Simulation summary

At the PBEsol level, TiTaNbC3 (Pm) (+3% shear strain between [001] and [100]) shows a calculated band gap of 0.00 eV. At the PBE level, Pb2CdTe3 (P-3m1) shows a single-crystal elastic constant C33 of 58.93 GPa, a single-crystal elastic constant C44 of 18.22 GPa, a Poisson's ratio (Voigt–Reuss–Hill average) of 0.327, a longitudinal sound speed in the polycrystalline material of 2.868 km/s, a S-wave velocity of the polycrystalline material of 1.453 km/s and an elastic-constant Debye temperature TD of 151.1 K. At the PBEsol level, CuAuBrI (Pmm2) (at 1.5 GPa) shows a maximum distance from Cu to its first-shell neighbors of 2.533 Å and a ΔV/V0 of -2.917 %. At the LDA level, cubic NaTaO3 (Pm-3m) (at 16 GPa) (remark: doubtful) shows a directionally averaged hole effective mass (harmonic mean) of 1.520 m_e. At the MACE-MPA-0 (machine-learned potential) level, CsBa₂PI₂ (P-6m2, hexagonal) (+1.12% shear, axes [0001] and [11-20]) shows a lowest optical-branch frequency at the BZ center (negative for an imaginary mode) of 21.04 1/cm. According to Tersoff (force field), ordered Ge₀.₇₅Si₀.₂₅ (R3m, rhombohedral) ((10-10)-plane biaxial strain: -2%) has an atomic volume of 21.3 Å^3/atom. At the PBE level, NaTi₄BiO₈ (R3m, rhombohedral) shows an atomic volume of 12.3 Å^3/atom. According to PBEsol, TiZr₂WSi₄ (Pmm2, orthorhombic) has an atomic volume of 16.2 Å^3/atom. At the PBE level, K₂RuCl₃Br₃ (R3m, rhombohedral) ((0001)-plane biaxial strain: +1%) shows a net magnetization of 0.22 μB/atom. At the revTPSS level, SrCaFeNbO₆ (F-43m, cubic) (at 20 GPa) shows a net magnetization of 0.10 μB/atom. At the rev-vdW-DF2 level, InBN₂ (Cmm2, orthorhombic) shows an atomic volume of 14.1 Å^3/atom. Measurements on BaRuO3 (R-3m) find a volume of 13.78 Å³/atom (diffraction). At the LDA level, cubic perovskite BaRuO3 (Pm-3m) (remark: doubtful) shows an atomic volume of 12.2 Å^3/atom. Experiment gives PtS2 (P-3m1) a highest zone-centre phonon of 343 cm⁻¹ (film, Raman). According to PBE+D3(BJ), PtS₂ (P-3m1, trigonal) (+3% strain applied along the [1-100] axis) (remark: doubtful: differences from other cells or methods may come from unequal k-meshes, smearings or other settings; without LO-TO splitting) has a highest phonon wavenumber at q = 0 (without LO–TO splitting) of 329 1/cm. According to PET-OMat-S (machine-learned potential), ordered Cd₀.₈₇₅Zn₀.₁₂₅S (P3m1, trigonal) ((11-20)-plane biaxial strain: +1.6%) has an atomic volume of 25.8 Å^3/atom. According to PBEsol, SrAl₂Te₄ (I422, tetragonal) (with the lattice vectors of BaAl₂Te₄) has an avg. NN distance rNN of 2.774 Å and an average Sr-site bond length (8 nearest neighbors) of 3.547 Å. According to PBE, ordered Mg₀.₅Zn₀.₅O (C2/c, monoclinic) has an atomic volume of 9.9 Å^3/atom.